TlFe(SO4)2 (R-3, no. 148) by r²SCAN+U -> site magnetic moment (max.) 4.07 μ_B, μ_0M_s 0.00 T, E(lowest non-FM order) − E(FM) -4 meV per magnetic atom
Ba2TaMoO6 (P-6m2, no. 187) by r²SCAN -> site magnetic moment (max.) 1.23 μ_B, μ_0M_s 0.00 T, E(lowest non-FM order) − E(FM) -77 meV per magnetic atom
EuMg2Sb2 (P-3m1, no. 164) by PBE -> site magnetic moment (max.) 6.87 μ_B, μ_0M_s 0.55 T, magnitude of the spin polarization at the Fermi level 99 %, E(lowest non-FM order) − E(FM) 1 meV per magnetic atom; vs observed: saturation moment per atom = 1.4 μB (trigonal CaAl2Si2-type, single crystal, in a saturating field, 1.8 K, isothermal magnetization up to 5.5 T)
GdNi3B (Pm-3m, no. 221) by r²SCAN -> site magnetic moment (max.) 7.01 μ_B, μ_0M_s 1.49 T, magnitude of the spin polarization at the Fermi level 39 %, E(lowest non-FM order) − E(FM) 15 meV per magnetic atom
K3NdIr2O9 (P-3m1) by r²SCAN (remark: 4f moments left out) -> site magnetic moment (max.) 0.88 μ_B, μ_0M_s 0.00 T, E(lowest non-FM order) − E(FM) -208 meV per magnetic atom
Zr5Fe2H12 (Cmmm, no. 65) by r²SCAN -> site magnetic moment (max.) 1.75 μ_B, μ_0M_s 0.00 T, magnitude of the spin polarization at the Fermi level 0.0 %, E(lowest non-FM order) − E(FM) -78 meV per magnetic atom
Mg5CoO6 (C2/m, no. 12) by PBE+U -> site magnetic moment (max.) 2.57 μ_B, μ_0M_s 0.00 T, E(lowest non-FM order) − E(FM) -1 meV per magnetic atom
TiVCrAl (F-43m) by r²SCAN+rVV10 -> site magnetic moment (max.) 3.14 μ_B, μ_0M_s 0.00 T, E(lowest non-FM order) − E(FM) -587 meV per magnetic atom
CoMn2ReO6 (P-1) by r²SCAN+U -> site magnetic moment (max.) 4.10 μ_B, μ_0M_s 0.20 T, E(lowest non-FM order) − E(FM) -16 meV per magnetic atom
FeICl (I212121) by r²SCAN+U -> site magnetic moment (max.) 3.49 μ_B, μ_0M_s 0.00 T, E(lowest non-FM order) − E(FM) -24 meV per magnetic atom
YMgSi (P-62m, no. 189) by r²SCAN -> site magnetic moment (max.) 0.25 μ_B, μ_0M_s 0.16 T, magnitude of the spin polarization at the Fermi level 6 %, E(lowest non-FM order) − E(FM) 40 meV per magnetic atom
Fr3NiCl5 (P2_1/m, no. 11) by r²SCAN+U -> site magnetic moment (max.) 1.67 μ_B, μ_0M_s 0.00 T, E(lowest non-FM order) − E(FM) -3 meV per magnetic atom
Cr3VSe2S4 (Imm2, no. 44) by r²SCAN -> site magnetic moment (max.) 2.89 μ_B, μ_0M_s 0.66 T, E(lowest non-FM order) − E(FM) 14 meV per magnetic atom
NpGaGe (Cc, no. 9) by r²SCAN (remark: the magnetic order is undecided) -> site magnetic moment (max.) 3.71 μ_B, μ_0M_s 0.72 T, magnitude of the spin polarization at the Fermi level 23 %, E(lowest non-FM order) − E(FM) 0.5 meV per magnetic atom
Mn7O6Br2 (P-4m2) by r²SCAN+U (remark: the magnetic order is undecided) -> site magnetic moment (max.) 4.02 μ_B, μ_0M_s 0.24 T, E(lowest non-FM order) − E(FM) -157 meV per magnetic atom
Ti3VSn2 (P-6m2, no. 187) by r²SCAN -> site magnetic moment (max.) 2.29 μ_B, μ_0M_s 0.00 T, magnitude of the spin polarization at the Fermi level 0.0 %